Compound & Symmetry & System & Theory & Calculated lowest direct band-gap energy E_dir [eV] & experimental value \\
\hline
ordered Mg0.5Cd0.25Zn0.25O & P3m1 & (11-20) face, film thickness 8.3 Å & DFT (r2SCAN) & 2.053 & - \\
cadmium(II) oxide & P4_2/mnm & (100) face, film thickness 12.2 Å & DFT (PBEsol) & 0.234 & CdO (Fm-3m): smallest direct gap = 2.22 eV (polycrystal, optical, degenerate n-type, annealed at 800 C, Burstein-shifted, photocurrent spectroscopy) \\
orthorhombic barium diiodide & - & (001) face, film thickness 5.4 Å & HSE06@PBE & 5.308 & - \\
zircon-type hafnium orthosilicate & - & - & HSE06@PBE & 7.827 & - \\
Na2CdSnTe4 & I-42m & - & HSE06@PBE & 1.049 & - \\
silicon dioxide & Cc & - & HSE06@PBE & 7.560 & SiO2 (P42/mnm): optical gap = 8.75 eV (single crystal, 290 K, optical absorption threshold) \\
polar orthorhombic hafnium dioxide & Pca2_1 & - & DFT (PBEsol) & 4.500 & HfO2 (phase not stated): smallest direct gap = 5.9 eV \\
Cs2PdF6 & Fm-3m & (110) face, film thickness 6.3 Å & DFT (r2SCAN) & 2.869 & - \\
GeBi2Te4 & R-3m & ultrathin sheet, 1L & DFT-LDA & 1.055 & bulk GeBi2Te4 (trigonal, R-3m): band gap = 0.19 eV \\
ordered CuIn0.5Al0.5O2 & P-3m1 & - & HSE06+D4 & 3.171 & - \\
ordered Sc0.8In0.2N & C2/m & (100) face, film thickness 18.4 Å & HSE06+D3(BJ) & 1.114 & - \\
ordered Zr0.5Ti0.5O2 & P2_1/m & (010) face, film thickness 3.8 Å & PBE+U & 4.278 & bulk Zr0.5Ti0.5O2 (alloy, Pbcn): band gap = 3.65 eV (diffuse reflectance at room temperature) \\
r-BN & R3m & sheet, 1 layer & non-SCC DFTB+LJ (tight binding) & 3.937 & BN (hexagonal (layered), P63/mmc): smallest direct gap = 6.42 eV (film, 300 K, photocurrent excitation spectroscopy) \\
Bi2Te3 & R-3m & sheet, 1 layer & HSE03 & 1.657 & bulk Bi2Te3 (R-3m): smallest direct gap = 0.18 eV \\
Al5InP6 & Cm & - & DFT (PBEsol) & 1.661 & - \\
ordered GaTe0.5Se0.5 & R3m & ultrathin sheet, 4L & r2SCAN+D3(BJ) & 0.719 & GaTe0.5Se0.5 (alloy, monoclinic, C2/m): band gap = 1.8 eV (nanostructure, photoluminescence) \\